DFT results

| formula | space group | case | theory | remark | largest spin moment on one atom [μB] | expt. |
|---|---|---|---|---|---|---|
| MnSbSe2I | C2/m | - | GGA-PBE | - | 4.160 | - |
| Cr2SbTe | P-6m2 | (11-20) surface, 4.0 Å film | HSEsol | - | 3.735 | - |
| Rb2ZnNiCl6 | P-3 | - | r²SCAN | - | 1.577 | - |
| wolframite-type NiWO4 | - | - | HSE | - | 1.712 | ordered moment 2.25 μB (for Ni, by neutron diffraction, on a single crystal) |
| Al6VGaO12 | R3 | - | AM05 | - | 1.769 | - |
| Rb2PdC2 | P-3m1 | phosphorus-on-carbon substitution, 1-in-12 doping, with -0.75% equibiaxial strain parallel to (0001) | r²SCAN | - | 0.139 | - |
| InGaAs2 | P3m1 | neutral In vacancy (site 1 of 3), 48-atom cell | revPBE+D3(BJ) | - | 0.633 | - |
| In5P4As | Cm | neutral indium monovacancy (site 3 of 5), calculated in a cell of 30 atoms | DFT-LDA | - | 0.275 | - |
| MnBi2S2Te2 | R3m | - | rev-vdW-DF2 | - | 4.186 | - |
| MnCl3 | P3212 | - | GGA-PBE | not the ground state | 3.620 | - |
| VCrBr6 | - | two-dimensional structure | GGA-PBEsol | - | 2.875 | - |
| Sr2HfRuO6 | I4/m | (1 0 0) slab, 5.6 Å thick film | PW91 | - | 1.275 | - |
| FeNbO4 | Cmmm | in-plane biaxial strain of +2%, (001)-oriented, i.e. {001} in the tetragonal setting | GGA-PBEsol | not the ground state | 3.725 | - |
| Ge3Si3N8 | Pm | neutral silicon monovacancy (site 2 of 3), calculated in a cell of 28 atoms | GGA-PBEsol | - | 0.697 | - |
| inverse trirutile Fe2TeO6 | - | - | HSEsol | - | 0.882 | ordered moment 4.19 μB (for Fe, 4.2 K) |
| CdMnS2 | R3m | (11-20) slab, 8.2 Å thick film | HSE | not the ground state | 4.481 | - |